## ZrW2NbC4 in C2/m
LAK results
DOS within ~0.2 eV of EF: 0.240 states/eV per atom

## Ca5Se4Te in I4/m
GGA-PBEsol results
remark: doubtful
electron effective mass m*: 0.37 m₀

## V5Re6Si in Cmmm
GGA-PBEsol results
DOS within ~0.4 eV of EF: 0.498 states/eV per atom

## MgPb3S2SeTe in I4mm
GGA-PBEsol results
formation energy per atom: -0.61 eV atom⁻¹

## Fe2CoNi in P4/mmm
PBEsol+DMFT results
maximum PM-phase persistent d-shell moment: 1.881 μB
largest equal-time local magnetic moment of any d shell: 2.405 μB

## BaPb2Te3 in P-3m1, +1% biaxial strain in the (0001) plane
r2SCAN meta-GGA results
cell volume per atom: 38.2 Å³ per atom

## Al6N2P3As in Cm
HSE06 hybrid DFT results
calculated bandgap: 1.18 eV

## CsLaS2 in R-3m
LDA (VWN) results
remark: doubtful
hole eff. mass (directional harmonic avg.): 0.780 m₀

## K2CO3 in P21/m, on the lattice of Ag2CO3
r2SCAN meta-GGA results
calculated bandgap: 5.74 eV

## Ta2W3Mo2 in R-3m, -2% biaxial strain in the (0001) plane
PET-MAD-S 1.6 (machine-learned potential) results
elastic strain energy: 14.18 meV/atom
mean in-plane stress (negative in compression): -7.019 GPa

## SiP2O7 in P6_3/m, -2% biaxial strain in the (0001) plane
GGA-PBEsol results
static k value: 6.0

## NbW3SSe7 in P3m1
r2SCAN+D3(BJ) results
cell volume per atom: 20.5 Å³ per atom

## Mg3Cd2BeSe6 in P3m1
GGA-PBEsol results
formation energy per atom: -0.86 eV atom⁻¹

## UFeS3 in Cmcm, +2.4% uniaxial strain along [001]
GGA-PBEsol results
a-axis length: 3.614 Å
b: 10.17 Å
lattice parameter c: 8.636 Å
theoretical density: 8.160 g/cm3
average nearest-neighbor distance ⟨dNN⟩: 2.376 Å
shortest Fe–neighbor distance in the first coordination shell: 2.284 Å

## MgHgGe2P4 in I-4, -1.2% uniaxial strain along [001]
r2SCAN meta-GGA results
hole eff. mass (directional harmonic avg.): 0.272 m₀
median of the optical transition energies: 3.995 eV
elastic strain energy: 0.615 meV/atom
uniaxial stress (tension positive): -0.698 GPa

## Pd8CuAg in P4/m
MACE-MPA-0 (machine-learned potential) results
modulus of rigidity (Hill average): 47.52 GPa
Young's modulus E in the Hill approximation: 127.9 GPa
second-order elastic constant C11: 187.6 GPa
second-order elastic constant C12: 104.7 GPa
second-order elastic constant C13: 121.5 GPa
second-order elastic constant C33: 168.5 GPa

## HgBe2Te3 in Imm2
HSE06 hybrid DFT results
calculated Eg^dir: 2.155 eV

## AgYTe2 in I-42d
TM results
cell volume per atom: 36.0 Å³ per atom

## CoPt3 in Cmmm
DFT-LDA results
cell volume per atom: 13.8 Å³ per atom
measured: CoPt3 (Pm-3m): volume 14.06 Å³/atom (diffraction)

## Ta4NbGa3 in I4/mmm
r2SCAN meta-GGA results
cell volume per atom: 16.8 Å³ per atom

## In3Ga3P2As4 in P3m1, +2.4% biaxial strain in the (11-20) plane
r2SCAN meta-GGA results
elastic strain energy: 11.81 meV/atom
mean in-plane stress (negative in compression): 3.198 GPa

## TaS2 in R-3m, +2% uniaxial strain along [0001], other dimensions held
rev-vdW-DF2 results
DOS within ~0.2 eV of EF: 0.502 states/eV per atom
elastic strain energy: 0.941 meV/atom
uniaxial stress (tension positive): 0.892 GPa

## Ge3Bi2Se2Te4 in R3m
OFR2 results
DOS within ~0.4 eV of EF: 0.205 states/eV per atom

## Sr3SiSe in Imma
TM results
electron effective mass m*: 0.19 m₀

## RhCo7 in Fm-3m, +3% biaxial strain in the (001) plane
SOGGA results
DOS within ~0.2 eV of EF: 1.242 states/eV per atom
spin polarisation near the Fermi level: -64.30 %
highest spin moment of any atom: 1.804 μB

## L12 FePd3 in Pm-3m
PBEsol+SOC results
DOS within ~0.2 eV of EF: 0.905 states/eV per atom
highest spin moment of any atom: 3.246 μB
largest orbital moment magnitude on any atom: 0.075 μB
measured: ordered moment 2.73 μB (Cu3Au type, for Fe, 300 K, neutron diffraction and magnetization)

## Ca2HfTiO6 in P4/mbm
G0W0+BSE results
refractive index at 589 nm including excitonic effects: 2.184

## CdSn2As2 in R-3m
r2SCAN meta-GGA results
DOS within ~0.2 eV of EF: 0.270 states/eV per atom

## Pb2ZrTiO6 in Fm-3m
GGA-PBEsol results
remark: without LO-TO splitting
highest phonon wavenumber at q = 0 (without LO–TO splitting): 822 cm⁻¹

## Li3Dy in Fm-3m, on the lattice of Mg3Dy
DFT-LDA results
net magnetic moment μ: 1.20 μB per atom

## LuZnPTe in R-3m
rev-vdW-DF2 results
cell volume per atom: 24.2 Å³ per atom

## PbCuPt2O6 in Cmmm, on the lattice of PbPdPt2O6
LAK results
net magnetic moment μ: 0.00 μB per atom